orthorhombic Cu₂SnSe₂S (Cmc2₁) | r²SCAN | modulus of rigidity: 26 GPa | Young modulus: 69 GPa
orthorhombic Ag₇Al₃ (011) (Amm2) | r²SCAN | γ_surf: 1.00 J m⁻²
Mg5VO6 (C2/m) | r²SCAN (remark: without scattering by spins) | lattice thermal conductivity κa at 300 K from r2SCAN BTE calculations: 32.48 W/(m·K) | b-axis lattice thermal conductivity at 300 K from the Boltzmann transport equation with r2SCAN: 28.01 W/(m·K) | c-axis κ_lat at 300 K from first-principles Boltzmann transport (r²SCAN): 32.04 W/(m·K) | average lattice thermal conductivity κL at 300 K without isotope scattering (Boltzmann transport equation, r2SCAN): 32.01 W/(m·K) | highest principal lattice thermal conductivity (LTC) at 300 K from an r2SCAN phonon BTE calculation: 33.50 W/(m·K)
monoclinic Ca₂Ge₃O₈ (C2/m) | r²SCAN+U | heat of formation: -2.46 eV per atom
monoclinic Sr₃W₂O₉ (C2/c) | r²SCANh | high-frequency dielectric constant ε∞: 4.11 | lowest optical phonon frequency ω_opt(Γ): 32 cm⁻¹ | highest optical phonon frequency for q → 0 including the nonanalytic term: 916 cm⁻¹
orthorhombic Cu₃SeBr₂ (Imm2) | isotropic Eliashberg theory in r²SCAN | Tc obtained from the isotropic Eliashberg equations with the r²SCAN functional: 0.0 K
tetragonal SmZnAsO (103) (P4/nmm) | r²SCAN (remark: may be polar) | γ_surf: 0.95 J m⁻²
quartz-type GaPO₄ | r²SCAN | highest principal lattice thermal conductivity (LTC) at 300 K from an r2SCAN phonon BTE calculation: 4.55 W/(m·K)
gamma-Ca₂SiO₄ | first-order quasi-harmonic phonons in HSE06 (with r²SCAN's k-mesh correction) | HSE06 volume at 300 K including vibrational effects: 13.95 Å3/atom | fraction of the positive contribution to thermal expansion canceled by modes with negative Grüneisen parameters at 300 K (HSE06): 4 % [experiment: volume = 13.72 Å³/atom (diffraction)]
CdZn2Se3 (Cc) | r²SCAN | volumetric mass density: 5.40 g/cm^3 | decomposition energy (negative if stable): 8 meV per atom | atomization energy per atom: 2.75 eV per atom
orthorhombic Y₃TaN₄ (Cmmm) | r²SCAN | calculated band-gap energy: 0.00 eV
LaScSi3 (Cmcm) | linear response in r²SCAN | electron-phonon coupling strength: 0.36
TiFeCoAl (F-43m) | r²SCAN | volumetric mass density: 6.59 g/cm^3 | decomposition energy (negative if stable): -14 meV per atom | atomization energy per atom: 4.88 eV per atom
monoclinic Na₂US₃ (C2/m) | r²SCAN (remark: the magnetic order is undecided) | max. atomic moment: 1.94 μB | saturation magnetic polarisation Js: 0.17 T | Fermi-level spin polarization magnitude: 100 % | energy change from FM to the most stable non-FM ordering: 0.0 meV per magnetic atom
orthorhombic HfGeTe₃ (Pnma) | r²SCAN+D4 | magnetization M: 0.00 μB/atom
cubic InNb₃N₄ (Pm3̄m) | r²SCAN | flat-surface solar absorptance: 23 % | light transmittance τv of a layer of thickness 10 nm under daylight illumination: 55 % | localised surface plasmon Q factor (−ε1/ε2) for 633 nm light: 2.89 | reflectivity at 633 nm: 85 % | mean interband contribution to Im ε between 800 and 2500 nm: 38.2 | average 700–1350 nm optical absorption per particle volume for a small spherical nanoparticle in water: 1.85 μm² per μm³
triclinic Li₇W₅O₁₆ (P1) | r²SCAN+U+rVV10 (remark: without LO-TO splitting) | maximum zone-center phonon frequency (no LO-TO splitting): 902 cm⁻¹
tetragonal MgBeSe₂ (I4̄2d) | Boltzmann equation in r²SCAN | wave-like tunneling fraction of the lattice thermal conductivity at 300 K from the Boltzmann transport equation with r2SCAN: 0.80 % | r2SCAN Boltzmann-transport lattice thermal conductivity anisotropy (highest/lowest direction) at 300 K: 1.15 | smallest principal value of the lattice thermal conductivity tensor at 300 K from the Boltzmann transport equation with r²SCAN: 17.29 W/(m·K) | mean relative spectral width of the phonon modes at 300 K from Boltzmann transport theory at the r²SCAN level: 0.61 % | average κL (r2SCAN, 300 K): 19.0 W/(m·K)
monoclinic Hf₂CuGa₃ (312̄) (Cm) | r²SCAN | γ_surf: 1.73 J m⁻²
monoclinic Pr₆Ga₁₁NbO₂₈ (C2) | r²SCAN | heat of formation: -2.69 eV per atom
tetragonal ZnCN₂ (I4̄2d) | HSE06 | minimum vertical separation between the two lowest conduction bands near the CBM (HSE06, up to 5 eV): 0.82 eV
Sn3WO6 (C2/c) | r²SCAN+rVV10 | V/N: 16.1 Å3/atom
tetragonal ordered In₀.₅Al₀.₅N (I4̄2d) | r²SCAN | heat of formation: -0.83 eV per atom
wurtzite MgS (P63mc) | an independent-particle absorption spectrum (r²SCAN+rVV10, shifted to G0W0's gap) | calculated absorption onset relative to the band gap: 0.07 eV